HSE06@PBE gives orthorhombic Li$_2$Sn$_2$O$_5$ (Ccc2, orthorhombic) (under uniaxial strain of +0.5% in the [010] direction) a calculated band gap of 3.55 eV.

GGA-PBE gives AsSb3 (Cm) (+1% biaxial strain in the (100) plane, other dimensions held) (remark: doubtful) a density of states within about 0.2 eV of the Fermi level of 0.065 states/eV per atom.

GGA-PBEsol predicts that EuSnN2 (P3m1) (+0.8% biaxial strain in the (0001) plane) has a mean Fermi velocity of 0.885 10⁵ m/s and a largest spin moment on one atom of 6.446 μB.

r²SCAN predicts that orthorhombic NbWCN (Pmm2, orthorhombic) (ε$_{biax}$ = -4.5% in the (010) plane, all other strains zero) has a lowest optical phonon at the zone centre (negative if imaginary) of 224.4 cm⁻¹.

Experimentally, TiO2 (P42/mnm) has a volume of 10.40 Å³/atom (diffraction). GGA-PBEsol predicts that rutile titanium dioxide has a volume of 10.3 Å³ per atom.

PBE+D3 gives rhombohedral Cd$_6$S$_4$TeSe (R3, rhombohedral) a mean electron effective mass of 0.11 electron masses.

PBE+U gives cubic Mn$_3$As$_4$O$_6$F$_6$ (I$\bar{4}$3m, cubic) a largest spin moment on one atom of 4.660 μB.

GGA-PBEsol gives Na3F2Cl (C2/c) a shear modulus (Hill average) of 16.19 GPa, a Young's modulus (Hill average) of 39.99 GPa, a highest zone-centre vibration of the computed cell of 306.7 cm⁻¹, an energy relative to the Immm order of -1.661 meV/atom, a Poisson's ratio (Hill average) of 0.235 and a longitudinal speed of sound in a polycrystal of 4.340 km/s.